DFT results

Formula  Symmetry  System  Theory  Remark  Result  experiment
CoRh2Ni  I-4m2  -  AM05  -  net magnetization 0.65 μB/atom  -
HfWGe2Si2  P4mm  -  PBEsol  -  average volume per atom 15.3 A^3/atom  -
cubic FeIr₇  Fm3̄m  P = 5 GPa  AM05  not the ground state  spin polarization near the Fermi level 25.73 %; maximum site-projected spin moment 2.576 μ_B  -
monoclinic ScAlO₃  P2₁/m  -  SCAN0  -  calculated minimum direct band gap 8.048 eV  -
tetragonal Mg₃BeP₂O  P4/mmm  -  TASK  -  average electron effective mass 0.40 m_e  -
Mg3N2  P63/mmc  -0.75% biaxial strain in the (0001) plane  HSE06  -  calculated minimum direct band gap 2.565 eV; E(ε) − E(0) 1.325 meV atom⁻¹; half-trace of the in-plane stress tensor (compression negative) -2.306 GPa  unstrained Mg3N2 (Ia-3): band gap = 2.8 eV
MnFe2Co3  P4/mmm  -1.2% biaxial strain in the (110) plane  MACE-MPA-0 (machine-learned potential)  -  E(ε) − E(0) 4.429 meV atom⁻¹; half-trace of the in-plane stress tensor (compression negative) -5.142 GPa  -
cubic MnCo₂Sn  Fm3̄m  uniaxial strain ε = -3% along [110]  PBEsol+SOC  -  density of states N(E) averaged over approximately E_F ± 0.2 eV 0.330 states/eV per atom; maximum site-projected spin moment 3.147 μ_B; maximum absolute site-resolved orbital moment m_orb 0.033 μ_B  unstrained MnCo2Sn (L2_1, Fm-3m): ordered moment = 4 μB (for Mn)
orthorhombic CdBeSSe  Pmn2₁  biaxially strained by +0.8% in the (001) plane  DD-r2SCANH  -  calculated bandgap energy 3.52 eV  -
orthorhombic Zn₃SSeTe  Imm2  -  PBEsol  -  bulk modulus B 63 GPa  -
monoclinic CaSbO₂Cl  P2₁/m  biaxially strained by -2% in the (001) plane  GW (G0W0 from HSE06)  -  calculated bandgap energy 5.37 eV  -
trigonal Ba₃Mg₂Cu₂As₄  P3̄m1  -  PBEsol  -  formation enthalpy -0.84 eV atom⁻¹  -